At the r2SCAN level, CsGa6Rb [Cm, monoclinic] (remark: doubtful: it includes the strain energy of another functional's geometry) shows a ΔE_f of -0.23 eV/atom.

At the SevenNet-0 (machine-learned potential) level, HfO6Sn3 [P4/mmm, tetragonal] shows a ΔE_f of -1.89 eV/atom.

At the AM05 level, AlN2Sc [R-3m, rhombohedral] shows a Voigt–Reuss–Hill shear modulus of 166.2 GPa, an E_VRH of 400.9 GPa, an elastic modulus C11 of 471.0 GPa, an elastic modulus C12 of 116.7 GPa and an elastic modulus C13 of 91.82 GPa.

At the PBEsol+D3(BJ) level, PbGeCS [P3m1] (-1.5% biaxial strain in the (0001) plane) (remark: doubtful) shows a near-Fermi-level density of states (DOS, window half-width ≈ 0.2 eV) of 0.141 states/eV per atom.

At the LAK level, LiHfAu2 [Fm-3m] (at 2 GPa) shows an atomic volume of 17.8 Å3/atom.

At the PBE level, Ag2Al3Co2 [Cm, monoclinic] shows a near-Fermi-level density of states (DOS, window half-width ≈ 0.2 eV) of 0.497 states/eV per atom.

According to PBE, IPZn2 [P-6m2, hexagonal] has a Fermi-level density of states of 0.185 states/eV per atom and an average band velocity magnitude at E_F of 5.332 10⁵ m/s.

At the PET-OMat-S (machine-learned potential) level, lonsdaleite silicon (under uniaxial strain of -0.5% in the [1-100] direction) shows an atomic volume of 20.4 Å3/atom. Experiment gives unstrained Si (Fd-3m) a volume of 20.02 Å³/atom (298 K, diffraction).

At the PBE level, SnCd2Te3 [I4/mmm] shows an atomic volume of 29.7 Å3/atom.

According to r2SCAN, Au2P3 [C2/m] (+3% uniaxial strain along [001]) has a calculated band gap of 0.00 eV.

At the PBE level, Cd2SSe [Cm, monoclinic] shows an atomic volume of 27.9 Å3/atom.

At the r2SCAN level, CoGeNiSi [P21, monoclinic] (biaxial ε_∥ = +3%, (010) plane) shows a near-Fermi-level density of states (DOS, window half-width ≈ 0.2 eV) of 0.444 states/eV per atom.

According to SCAN, DyFe4Lu [F-43m, cubic] (biaxial ε_∥ = -1.2%, (001) plane) has a near-Fermi-level density of states (DOS, window half-width ≈ 0.2 eV) of 1.687 states/eV per atom, a near-E_F spin polarization of 21.29 % and a largest local spin magnetic moment μ_spin of 5.219 Bohr magnetons.

At the PBE0@PBE level, O2SnZn [P4mm, tetragonal] shows a calculated band gap of 2.90 eV.

According to r²SCAN+rVV10, InB2N2As [P3m1] has a calculated band gap of 0.00 eV.

According to SevenNet-l3i5+D3(BJ) (machine-learned potential), a sheet of InSbSTe2 has a frequency of the lowest Γ-point optical mode (negative values denote imaginary frequencies) of 29.82 cm⁻¹.